Calculated properties

| compound | space group | case | theory | remark | result | measured |
|---|---|---|---|---|---|---|
| monoclinic Rb₂AgAuTe₂ | #10 | - | r²SCAN | - | magnetic moment per atom 0.00 μB per atom | - |
| Be5O2N2 | P-4m2 | - | GGA-PBE | - | calculated density 2.78 g/cm³; energy above the lowest-energy combination of other phases 102 meV per atom; atomisation energy per atom 5.64 eV/atom | - |
| orthorhombic HoAu₂ | #74 | - | GGA-PBE | - | average volume per atom 21.8 Å3/atom | HoAu2 (I4/mmm): volume = 20.15 Å³/atom (diffraction) |
| beta-CdC₂O₄ | - | gap: HSE06, wavelength: 589, thickness: 500 | r2SCAN with independent particles and HSE06's gap, where absorption reaches 1 per μm | by direct transitions alone, 0.09 eV above the indirect gap | absorption onset (α = 1 μm⁻¹) 5.22 eV | - |
| orthorhombic WBr₂Cl | #70 | - | r2SCAN+U | - | calculated bandgap 3.68 eV | - |
| tetragonal HgBr₂ | #136 | - | r²SCAN | - | calculated minimum direct energy gap 2.34 eV | HgBr2 (Cmc21): band gap = 3.5 eV (end member of Hg(Br,I)2 series) |
| MgGaCrS4 | Imma | - | r²SCAN | - | magnetic moment per atom 0.00 μB per atom | - |
| KPtSi2 | R-3m | - | r2SCAN+rVV10 | - | E_f -0.35 eV/atom | - |
| tetragonal HfGeS | #139 | - | r²SCAN | - | E_f -1.10 eV/atom | - |
| VMo2C2 | Cm | - | r²SCAN | - | magnetic moment per atom 0.00 μB per atom | - |
| trigonal MgNi₁₁H₆ | #164 | - | GGA-PBE | - | average volume per atom 8.2 Å3/atom | - |
| monoclinic Cs₂Cr₃S₄ | #8 | - | r²SCAN | - | calculated density 3.71 g/cm³; energy above the lowest-energy combination of other phases -26 meV per atom; atomisation energy per atom 3.74 eV/atom | - |
| NaCl-type RbI | - | - | the RPA on the volume (on PBEsol's orbitals) | - | RPA equilibrium volume 49.07 Å3/atom | volume = 49.47 Å³/atom (diffraction) |
| rhombohedral La₃Te₂I₂ | #166 | - | GGA-PBEsol | - | ω_log 7.3 meV; London magnetic penetration depth of the defect-free crystal 78 nm; clean-limit coherence length 528 nm; twice the first moment of the Eliashberg function α²F(ω) 49 meV² | - |
| FeNiSi2 | P21 | - | r²SCAN | - | magnetic moment per atom 0.00 μB per atom | - |
| monoclinic Li₄CoCr₃O₈ | #10 | - | r2SCAN+U | - | magnetic moment per atom 0.00 μB per atom | - |
| hexagonal NaPdPtZn₃ | #187 | - | r²SCAN | - | bulk modulus B0 91 GPa | - |
| tetragonal Nd₂CrO₄ | #139 | - | r²SCAN | - | calculated density 6.88 g/cm³; energy above the lowest-energy combination of other phases 74 meV per atom | - |
| hexagonal V₃Mo₂GaC₄ | #187 | - | r²SCAN | - | bulk modulus B0 265 GPa | - |
| hexagonal Na₂Cu₅S₅ | #194 | - | r²SCAN | - | calculated density 4.21 g/cm³; energy above the lowest-energy combination of other phases 26 meV per atom; atomisation energy per atom 3.59 eV/atom; density of states at the Fermi level 0.66 per eV per atom | - |
| orthorhombic Tl₂InBr₃ | #63 | - | DD-RSH-CAM with spin-orbit coupling | - | calculated DD-RSH-CAM minimum direct gap minus fundamental gap 0.00 eV | - |
| cubic CsLiTl₂F₆ | #216 | - | r²SCAN | - | magnetic moment per atom 0.00 μB per atom | - |
| trigonal Ge₅Sb₂Te₅ | #156 | - | optB86b-vdW | - | average volume per atom 28.1 Å3/atom | - |
| monoclinic K₂MnPdCl₆ | #11 | - | r2SCAN+U | - | calculated density 3.09 g/cm³; energy above the lowest-energy combination of other phases 27 meV per atom | - |
| tetragonal TlCd₂GaTe₄ | #121 | - | r²SCAN | - | E_f -0.41 eV/atom | - |
| alpha-MnS | - | - | r²SCAN | - | bulk modulus B0 84 GPa | bulk modulus = 72 GPa |
| V3Re2F15 | C2 | - | r2SCAN+U | - | E_f -2.70 eV/atom | - |
| orthorhombic Sn | #63 | - | GGA-PBE | - | magnetic moment per atom 0.00 μB per atom | - |
| tetragonal CaY₂S₄ | #122 | - | HSE | - | calculated bandgap 3.12 eV | - |
| orthorhombic KAlO₂ | #46 | - | HSE | - | calculated minimum direct energy gap 5.47 eV; calculated density 2.80 g/cm³; energy above the lowest-energy combination of other phases 11 meV per atom | - |
| Lu2Mn13O16 | C2/m | - | r2SCAN+U | - | calculated bandgap 1.77 eV | - |
| tetragonal BaPbBr₄ | #123 | - | r2SCAN+rVV10 | - | E_f -1.76 eV/atom | - |